Pd2InTlF6 in No. 225 was studied in HSE, where its computed band gap equals 0.00 eV.
Within DD-PBE0, Cd3Mg2O5 in No. 44 is found to have a computed band gap of 2.44 eV.
Within r2SCAN+D3(BJ), Au2BrI in No. 113 (+1% uniaxial strain parallel to [110]) is found to have a computed band gap of 1.87 eV.
Ga2SiS in No. 122 (-1% uniaxial strain parallel to [100]) was studied in HSE, where its computed band gap equals 2.08 eV.
Within HSE, Mg3Sc2La in No. 123 is found to have a computed band gap of 0.00 eV.
Within GGA-PBEsol, GaZnNi in No. 47 is found to have a computed band gap of 0.00 eV.
Within r2SCAN0, Y3Al2InN6 in C2/m (on the lattice of Y3Sc2InN6) is found to have a computed band gap of 3.15 eV.
SnBaF6 in No. 166 (-2% uniaxial strain parallel to [11-20]) was studied in DD-RSH-CAM+SOC, where its computed band gap equals 11.85 eV.
ScNiCuZn in F-43m was studied in HSE, where its computed band gap equals 0.00 eV.
Within HSE, Al3GaZn2O8 in No. 166 (biaxially strained by +2.4% in the (0001) plane, cell otherwise fixed) is found to have a computed band gap of 5.07 eV.
Within vdW-DF-C09, Zn5S2Se2Te in No. 160 is found to have a computed band gap of 0.28 eV.
GaAlIn2S4 in No. 1 was studied in HSE, where its computed band gap equals 1.41 eV.
Within HISS, InRh2Y2 in No. 71 is found to have a computed band gap of 0.00 eV.
Within BLYP, MgO in F-43m is found to have a computed band gap of 3.67 eV. Experimentally, MgO (magnesia, Fm-3m) has a band gap of 7.8 eV.
IrKTe2 in No. 164 was studied in PBEsol0, where its computed band gap equals 2.16 eV.
RbAuS in Cmcm was studied in DD-RSH-CAM, where its computed band gap equals 3.83 eV.
AlGa7S8 in No. 156 (+1% strain along [11-20], no Poisson relaxation) was studied in DD-RSH-CAM, where its computed band gap equals 2.47 eV.
Mg3CdTe4 in No. 25 was studied in GGA-PBEsol, where its computed band gap equals 1.84 eV. Measurements on Mg3CdTe4 (alloy, F-43m) find a band gap of 2.8 eV (film).
Within HISS+SOC, rock salt HfN in No. 225 (+1.2% uniaxial strain parallel to [111]) is found to have a computed band gap of 0.00 eV. Experiment gives unstrained HfN (Fm-3m) a band gap of 0 eV (a metal, no gap).
V3CN2 in Ima2 (on the lattice of Ta3CN2) was studied in HSE, where its computed band gap equals 0.00 eV.
Within HSE03, NiCuO2 in No. 12 (remark: doubtful: it relaxed to a cell whose proportions differ from the given one's by over 8%) is found to have a computed band gap of 0.63 eV. When NiCuO2 (phase not stated) is measured, the band gap is 2.4 eV (sol-gel film on p-Si).
Within TASK, TiMoCu in P4/nmm (-1.5% biaxial strain in the (100) plane) is found to have a computed band gap of 0.00 eV.
Within DD-RSH-CAM, Al3Ga2InAs6 in No. 156 is found to have a computed band gap of 1.47 eV.
Within r²SCAN, Zn3CdSiO6 in No. 160 is found to have a computed band gap of 0.79 eV.